Computed values

PET-MAD-S 1.6 (machine-learned potential) predicts that hcp elemental iron has a lowest zone-center optical phonon frequency (negative if imaginary) of 247.4 cm⁻¹.

r2SCAN meta-GGA predicts that Ga4Al2N3P3 (Cm) (-1.5% biaxial strain in the (100) plane) has a theoretical minimum direct band gap of 0.268 eV.

DFT-LDA gives Ga4PN3 (P-43m) (at 5 GPa) (remark: without LO-TO splitting) a maximum zone-center phonon frequency (no LO-TO splitting) of 592 cm⁻¹.

GGA-PBE gives L12-ordered Fe3Pt an atomic volume of 13.0 Å³ per atom. Experiment gives it a volume of 14.49 Å³/atom (diffraction).